Benchmark for eta-carbide-type Ti3Cu3O

### Volume
| source | value | notes |
|---|---|---|
| DFT-r2SCAN | 12.43 Å³/atom | calculated |
| experiment | 12.68 Å³/atom | diffraction |

### Lattice constant a
| source | value | notes |
|---|---|---|
| DFT-r2SCAN | 11.15 Å | calculated |
| experiment | 11.24 Å | diffraction |